Within hybrid DFT (HSE06), 3R-MoSSe in #160 is found to have a computed band gap of 1.2 eV. Experiment gives MoSSe (P3m1) a band gap of 1.96 eV (film, 1 layer, 13 K, scanning tunnelling spectroscopy).

Within HSE06@PBE, chalcopyrite AgAlSe2 in I-42d is found to have a computed band gap of 2.2 eV. As measured, AgAlSe2 (I-42d) has a band gap of 2.55 eV.